Calculated properties

[GGA-PBEsol] Z-phase NbCrN, +1% [001] uniaxial strain: atomic volume = 11 A^3/atom; vs experiment: unstrained NbCrN (P4/nmm): volume 11.36 Å³/atom (diffraction)
[r²SCAN] GaGeIO6 (P312, #149): atomic volume = 12 A^3/atom
[BEEF-vdW] intermetallic CrAl (Pm-3m, #221) (remark: not the ground state): atomic volume = 14 A^3/atom
[DFT-LDA] lead silver sulfide (PbAg2S2) (P-3m1, #164): atomic volume = 21 A^3/atom
[HISS] yttrium thallium selenide (YTlSe2) (R-3m, #166): atomic volume = 29 A^3/atom
[PET-OMat-S (machine-learned potential)] intermetallic CaLaRh2 (P4/mmm, #123): atomic volume = 22 A^3/atom
[SOGGA] intermetallic LaYBi2 (C2/m, #12): atomic volume = 32 A^3/atom
[r2SCAN+rVV10] CaMoB4 (P6/mmm): atomic volume = 10 A^3/atom
[PET-MAD-S 1.6 (machine-learned potential)] Hg3STe2 (Cmc2_1, #36): atomic volume = 32 A^3/atom
[rVV10] LaCl2I (R-3m): atomic volume = 31 A^3/atom
[Stillinger-Weber (force field)] CdZnSSe (P3m1, #156), (0001) plane strained biaxially by -0.8%: atomic volume = 24 A^3/atom
[MACE-MPA-0 (machine-learned potential)] mercury selenide (HgSe) (P4_2/mnm, #136): atomic volume = 33 A^3/atom; vs experiment: HgSe (F-43m): volume 28.15 Å³/atom (diffraction)
[SevenNet-l3i5 (machine-learned potential)] SrMgAgSn2 (I-4m2), +3% uniaxial strain along [001]: atomic volume = 27 A^3/atom
[GFN1-xTB (tight binding)] SiGe (Pmna): atomic volume = 23 A^3/atom
[r2SCAN+D3(BJ)] Ga2AlP2As (P3m1, #156), (0001) plane strained biaxially by +3.6%: atomic volume = 22 A^3/atom
[GGA-PBEsol] zinc-blende CdS (F-43m), +0.5% uniaxial strain along [001]: atomic volume = 25 A^3/atom; vs experiment: unstrained CdS (F-43m): volume 24.81 Å³/atom (diffraction)
[GGA-PBEsol] Ga5As2Sb3 (R-3m, #166): atomic volume = 21 A^3/atom
[r2SCAN+D3(BJ)-ATM] CO2 (Pnma, #62): atomic volume = 14 A^3/atom; vs experiment: CO2 (Pa-3): volume 14.82 Å³/atom (150 K, diffraction)
[HISS] intermetallic HfPd6Zn (P4/mmm, #123), (001) plane strained biaxially by +1.5%: atomic volume = 15 A^3/atom
[GGA-PBEsol] MgCu2O4 (I41/a): atomic volume = 10 A^3/atom
[HISS] Cu2HgSnS2TeSe (Cm, #8): atomic volume = 24 A^3/atom
[HSE] LuCoC2 (Amm2): atomic volume = 11 A^3/atom
[r²SCAN] Ni2Ga2Sn (P-3m1): atomic volume = 15 A^3/atom
[GGA-PBEsol] GaAlPSb (P-4m2, #115), pressurized to 1.5 GPa: atomic volume = 24 A^3/atom